{"formula": "trigonal SnFeRbO4", "sg": "P31c", "xc": "PBE+U", "average volume per atom [Å3/atom]": 20}
{"formula": "trigonal Al2W3Hf3C4", "sg": "P3m1", "xc": "optB86b-vdW", "average volume per atom [Å3/atom]": 13}
{"formula": "hexagonal PbTe (lead(II) telluride)", "sg": "P63/mmc", "observed": "PbTe (Fm-3m): volume = 33.90 Å³/atom (diffraction)", "xc": "LDA", "average volume per atom [Å3/atom]": 41}
{"formula": "tetragonal Cu3SbSe4", "sg": "I-42m", "observed": "volume = 22.59 Å³/atom (diffraction)", "xc": "PET-OMAD-S (machine-learned potential)", "average volume per atom [Å3/atom]": 22}
{"formula": "cubic WInO3", "sg": "Pm-3m", "case": "started as R3c", "xc": "PET-OMat-S (machine-learned potential)", "average volume per atom [Å3/atom]": 13}
{"formula": "orthorhombic Nb2ZrBa3O9", "sg": "Cmmm", "xc": "PBE", "average volume per atom [Å3/atom]": 14}
{"formula": "orthorhombic SnMn5NdTm", "sg": "Cmcm", "xc": "PBE", "average volume per atom [Å3/atom]": 19}
{"formula": "monoclinic Sn3InAu", "sg": "Cc", "case": "+0.5% biaxial strain in the (100) plane", "xc": "PBE", "average volume per atom [Å3/atom]": 26}
{"formula": "PtGeSeTe", "sg": "R3m", "xc": "MACE-MPA-0 (machine-learned potential)", "average volume per atom [Å3/atom]": 22}
{"formula": "orthorhombic SnSi2CGe2", "sg": "Imm2", "case": "+3.6% biaxial strain in the (100) plane", "xc": "PBE", "average volume per atom [Å3/atom]": 21}
{"formula": "NaCl-type protactinium nitride", "xc": "revTPSS", "average volume per atom [Å3/atom]": 15}
{"formula": "monoclinic Ga3InP4", "sg": "Cm", "case": "+3.6% biaxial strain in the (100) plane", "xc": "PBEsol", "average volume per atom [Å3/atom]": 23}
{"formula": "alpha-stannous oxide", "observed": "volume = 17.48 Å³/atom (diffraction)", "xc": "PBE+D3(BJ)", "average volume per atom [Å3/atom]": 17}
{"formula": "β-gallia", "case": "-2% biaxial strain in the (100) plane", "observed": "unstrained Ga2O3 (C2/m): volume = 10.44 Å³/atom (273 K, diffraction)", "xc": "PBEsol", "average volume per atom [Å3/atom]": 10}
{"formula": "orthorhombic Ni2FeMn", "sg": "Pmmm", "xc": "MACE-MPA-0 (machine-learned potential)", "average volume per atom [Å3/atom]": 12}
{"formula": "trigonal HgCdS2", "sg": "P3m1", "xc": "PBE", "average volume per atom [Å3/atom]": 27}